Calculated properties

TPSSh gives Al2PAs (No. 156) a computed widest gap near the Fermi level of 2.343 eV and a computed gap between filled and empty levels of 2.343 eV.
HSE06+D3(BJ) predicts that Au substituting for Se (site 2 of 2) in γ-GaSe (R3m) (1 in 14) has a computed widest gap near the Fermi level of 1.072 eV and a computed gap between filled and empty levels of 0.000 eV. When undoped GaSe (R3m) is measured, the band gap is 2.0 eV.
GGA-PBEsol gives a tantalum-for-zirconium substitution (site 4 of 4) in Zr4Sr4O11 (No. 1) (1 of 8 replaced) a computed widest gap near the Fermi level of 2.665 eV and a computed gap between filled and empty levels of 0.000 eV.
DD-r²SCANH predicts that Rh substituting for Ru in NaRuF6 (R-3) (1 in 4) (remark: doubtful) has a computed widest gap near the Fermi level of 5.872 eV.
HSE06 gives a strontium-for-magnesium substitution in anti-bixbyite Mg3N2 (1 of 24 replaced) a computed widest gap near the Fermi level of 2.377 eV and a computed gap between filled and empty levels of 2.377 eV. In experiments on undoped Mg3N2 (Ia-3), the band gap is 2.8 eV.
PBE0 gives TiCaGeO5 (No. 15) a computed widest gap near the Fermi level of 5.277 eV and a computed gap between filled and empty levels of 5.277 eV.
DSH predicts that a neutral titanium vacancy (site 2 of 2) in Ti3ZrO8 (No. 115) (supercell size: 48 atoms) has a computed widest gap near the Fermi level of 2.839 eV, a computed gap between filled and empty levels of 1.306 eV, a net spin moment of the cell of 4 μB and a largest spin moment on one atom of 1.290 μB.
HSE06 predicts that Cd12Be3AsSe14 (No. 82) has a computed widest gap near the Fermi level of 1.157 eV, a computed gap between filled and empty levels of 0.238 eV and a largest spin moment on one atom of 0.279 μB.
HLE17 gives MnHgO3 (No. 148) a computed widest gap near the Fermi level of 1.614 eV and a computed gap between filled and empty levels of 1.614 eV.
LDA gives Sn4Ge4SeTe7 (No. 1) a computed widest gap near the Fermi level of 0.308 eV and a computed gap between filled and empty levels of 0.308 eV.
HSE06 predicts that a bismuth-for-zirconium substitution in scheelite-type ZrGeO4 (x_Bi = 25%) has a computed widest gap near the Fermi level of 3.223 eV, a computed gap between filled and empty levels of 0.349 eV, a net spin moment of the cell of 1 μB and a largest spin moment on one atom of 0.198 μB.
DD-r²SCANH predicts that a tin-for-vanadium substitution in V2Zn3O8 (No. 64) (1 of 4 replaced) has a computed widest gap near the Fermi level of 3.666 eV, a computed gap between filled and empty levels of 0.908 eV, a net spin moment of the cell of 1 μB and a largest spin moment on one atom of 0.282 μB. In experiments on undoped V2Zn3O8 (Cmce), the band gap is 2.96 eV (powder, UV-vis absorption edge with integrating sphere).
HSE06+D3(BJ) predicts that a neutral gallium vacancy (next to 1 Ga, 2 S and 1 Se) in Ga2In2SSe3 (No. 6) (supercell size: 32 atoms) (remark: doubtful: the moment doesn't fit the electron count, so bands are partly filled on this k-mesh) has a computed widest gap near the Fermi level of 0.951 eV, a computed gap between filled and empty levels of 0.000 eV, a net spin moment of the cell of 0.750 μB and a largest spin moment on one atom of 0.151 μB.
HSE06@PBE gives MgBaK2P2O8 (No. 164) a computed widest gap near the Fermi level of 7.318 eV and a computed gap between filled and empty levels of 7.318 eV.
HISS gives Zn substituting for Ca in CaF2 (Pnma) (1 in 8) a computed widest gap near the Fermi level of 9.724 eV and a computed gap between filled and empty levels of 9.724 eV. When undoped CaF2 (fluorite, Fm-3m) is measured, the band gap is 12.0 eV.
HSE12s gives AgS2 (No. 13) a computed widest gap near the Fermi level of 1.352 eV and a computed gap between filled and empty levels of 0.000 eV.
mBJ gives SnHfO4 (No. 31) a computed widest gap near the Fermi level of 4.091 eV and a computed gap between filled and empty levels of 4.091 eV.
r²SCAN-L gives a neutral O vacancy (next to 2 Al) in Ba2AlNbO6 (P4/mmm) (40-atom cell) (remark: doubtful: the moment doesn't fit the electron count, so bands are partly filled on this k-mesh) a computed widest gap near the Fermi level of 1.409 eV and a computed gap between filled and empty levels of 0.000 eV.
LDA predicts that wurtz-stannite CdAg2SiS4 has a computed widest gap near the Fermi level of 0.816 eV and a computed gap between filled and empty levels of 0.816 eV. Measurements on CdAg2SiS4 (Pmn21) find a band gap of 2.56 eV (powder, diffuse reflectance).
HSE06 predicts that an aluminum-for-zinc substitution (site 6 of 8) in Zn8S3Te5 (No. 6) (1 of 16 replaced) has a computed widest gap near the Fermi level of 1.455 eV and a computed gap between filled and empty levels of 0.000 eV.
RS-DDH predicts that a neutral hydrogen interstitial defect in antifluorite Na2Se (supercell size: 24 atoms) has a computed widest gap near the Fermi level of 2.142 eV, a computed gap between filled and empty levels of 2.142 eV, a net spin moment of the cell of 1 μB and a largest spin moment on one atom of 0.222 μB.
HSE06 gives a bromine-for-sulfur substitution in CrSc3S6 (No. 148) (x_Br = 16.7%) (remark: doubtful) a computed widest gap near the Fermi level of 2.002 eV.
SCAN gives CdHg2S2Se (C2) a computed widest gap near the Fermi level of 1.223 eV and a computed gap between filled and empty levels of 1.223 eV.
HISS gives a neutral nickel vacancy in V2Ni2SrO8 (No. 148) (supercell size: 52 atoms) a computed widest gap near the Fermi level of 3.162 eV, a computed gap between filled and empty levels of 0.072 eV, a net spin moment of the cell of 0.000 μB and a largest spin moment on one atom of 1.751 μB.
TM predicts that a sulfur-for-bromine substitution in Sr2H2BrI (No. 99) (1 of 4 replaced) has a computed widest gap near the Fermi level of 2.703 eV and a computed gap between filled and empty levels of 0.377 eV.
CAM-B3LYP gives a cobalt-for-tantalum substitution in VTa2O6 (No. 136) (1 of 8 replaced) (remark: not the ground state; doubtful) a computed widest gap near the Fermi level of 4.301 eV.
HISS predicts that a gallium-for-germanium substitution in In2NiGeO6 (No. 146) (1 of 4 replaced) has a computed widest gap near the Fermi level of 3.312 eV, a computed gap between filled and empty levels of 0.000 eV, a net spin moment of the cell of 7 μB and a largest spin moment on one atom of 1.771 μB.
HSE06 gives a neutral cesium vacancy in Bi2Ca2RbCs (No. 99) (supercell size: 24 atoms) a computed widest gap near the Fermi level of 1.226 eV and a largest spin moment on one atom of 0.298 μB.
GW (G₀W₀@r²SCAN) predicts that a platinum-for-copper substitution in GaCuMg2S4 (No. 121) (1 of 5 replaced) (remark: doubtful) has a computed widest gap near the Fermi level of 1.508 eV.
r²SCAN gives a neutral Tl-on-Rb antisite in Rb2NaTlF6 (Fm-3m) (40-atom cell) a computed widest gap near the Fermi level of 4.163 eV and a computed gap between filled and empty levels of 4.163 eV.
PBEsol+D3(BJ) gives Zn3HgTe4 (No. 31) a computed widest gap near the Fermi level of 0.620 eV and a computed gap between filled and empty levels of 0.620 eV.
r²SCAN0 gives 1T-PtS2 (No. 164) a computed widest gap near the Fermi level of 1.872 eV and a computed gap between filled and empty levels of 1.872 eV. In the lab, it shows a band gap of 0.7 eV (powder, quoted from Hulliger).